{"compound": "Heusler Pd2ZrAl", "space_group": "No. 225", "method": "PBE0", "formation energy per atom [eV per atom]": -0.95}
{"compound": "pyrochlore silver metaantimonate", "experiment": "volume = 13.44 Å³/atom (298 K, diffraction)", "method": "r2SCAN0", "volume [A^3/atom]": 13.3}